Computed values

[DFT-HSE06] Sn4S7Se [P3m1]: calculated maximum gap around the Fermi energy = 1.395 eV, calculated HOMO-LUMO gap = 1.395 eV
[DFT-PBEsol] antifluorite Mg2Sn(111) surface, thickness t = 11.7 Å: electron affinity χ = 3.23 eV
[DFT-PBE] Ta4Nb2N3 [C2/m]: density of states within about 0.4 eV of the Fermi energy = 0.396 states/eV per atom, energy relative to the composition-weighted average of Nb2N and Ta2N in their P-31m forms = -4.426 meV atom⁻¹
[PET-MAD-S 1.6 (machine-learned potential)] AgCuAl(11-20) surface [R3m], thickness t = 5.7 Å: surface energy σ = 1.19 J/m^2
[rev-vdW-DF2] NbBiCl [P3m1], sheet, 3 layers: cleavage energy = 0.34 J/m^2
[rev-vdW-DF2] Al5BN6 [P-62m] (remark: doubtful: the cell and its end members may not have kept one structure): energy relative to the composition-weighted average of BN and AlN in their P-6m2 forms = 131.3 meV atom⁻¹
[PBE+D3(BJ)] rhombohedral Al4C3 [R-3m], Ge substituting for Al (site 2 of 2), 1 in 16: calculated maximum gap around the Fermi energy = 0.730 eV, calculated HOMO-LUMO gap = 0.000 eV [experiment: undoped Al4C3 (R-3m): band gap = 2.3 eV (single crystal, optical absorption)]
[DFT-PBEsol] MgCdZnO3 [P3m1] (remark: doubtful): static dielectric constant κ = 18.4
[DFT-PBEsol] rock-salt InSe [Fm-3m]: density of states within about 0.4 eV of the Fermi energy = 0.424 states/eV per atom
[DFT-r2SCAN] TaWMoAs2P [Cm]: density of states within about 0.4 eV of the Fermi energy = 0.417 states/eV per atom
[DFT-PBE] Au, (111) surface slab, roughly 12 Å in thickness, outermost Au sites occupied by Fe: density of states within about 0.2 eV of the Fermi energy = 1.019 states/eV per atom, spin polarisation near the Fermi level = -68.54 %, maximum site-projected spin moment = 3.026 Bohr magnetons
[DFT-PBE] NiAl(11-20) surface [R-3m], thickness t = 6.8 Å: vacuum work function = 4.21 eV [experiment: NiAl (CsCl structure (B2), Pm-3m): work function = 4.81 eV ((110) face, photoemission low-energy cutoff)]
[DFT-PBEsol] Co [Fd-3m], (001) surface, 4.3 Å film: magnetization M = 1.85 Bohr magnetons per atom
[DFT-PBEsol] YbTe, (001) film, about 12 Å thick (remark: 4f levels left out): electron affinity χ = 3.49 eV
[DFT-PBEsol] SrAs2O6 [P-31m], Ge_{As}, 1-in-6 replacement: net spin magnetic moment per cell = 0.999 Bohr magnetons, maximum site-projected spin moment = 0.074 Bohr magnetons
[DFT-PBEsol] NaTl, (001) film, about 8 Å thick, with Ag for the outermost Na: vacuum work function = 3.85 eV